Calculated properties

- tetragonal lead metastannate (P4mm): DFT-LDA (remark: doubtful) reciprocal of the direction-averaged inverse hole effective mass 1.674 mₑ
- rhombohedral WSSe (R3m): PBE+D3(BJ) theoretical band gap E$_{g}$ 0.8 eV; vs measured: WSSe (R3m): optical gap = 1.84 eV (film, 1 layer, photoluminescence band centre)
- CuSe (Cmcm), -1.6% biaxial strain in the (001) plane: DFT (PBEsol) DOS near E$_{F}$ (about ±0.4 eV) 0.322 states/eV per atom, strain-induced change in total energy 7.483 meV atom⁻¹
- rock-salt scandium(III) nitride (Fm$\bar{3}$m), shear strain of +1.5% between the [001] and [110] directions: DFT (PBE) (remark: without LO-TO splitting) maximum zone-center phonon frequency (no LO-TO splitting) 286 cm⁻¹; vs measured: ScN (Fm-3m): highest zone-centre phonon = 340.7 cm⁻¹ (film, spectroscopic ellipsometry)
- orthorhombic Fe$_{7}$Mn (Cmmm): PET-OMat-S (machine-learned potential) Hill shear modulus 81.02 GPa, E$_{VRH}$ 203.9 GPa, VRH Poisson's ratio 0.258, longitudinal sound speed in the polycrystalline material 5.516 km/s, v$_{t}$ (polycrystal) 3.148 km/s, Debye temperature from elastic constants 463.9 K
- monoclinic Ge$_{4}$Si$_{3}$C (Cm), -2.4% isotropic strain within the (001) plane: DFT (r2SCAN) cell length a 13.49 angstrom, unit cell dimension b 3.667 angstrom, unit cell dimension c 6.492 angstrom, density ρ 4.445 g/cm³, avg. NN distance r$_{NN}$ 2.158 angstrom, minimum first-shell coordination distance d$_{min}$ of Si 1.939 angstrom
- tetragonal Ti$_{2}$Hf$_{2}$VN$_{5}$ (I4mm): DFT (PBEsol) density ρ 9.421 g/cm³, avg. NN distance r$_{NN}$ 2.098 angstrom, cell length a 3.056 angstrom, unit cell dimension c 21.65 angstrom, average of the 6 shortest interatomic distances from the Hf site 2.169 angstrom
- rhombohedral LiIn (R$\bar{3}$m): PBE+D3(BJ) DOS near E$_{F}$ (about ±0.2 eV) 0.455 states/eV per atom, mean Fermi velocity ⟨v$_{F}$⟩ 9.251 10⁵ m/s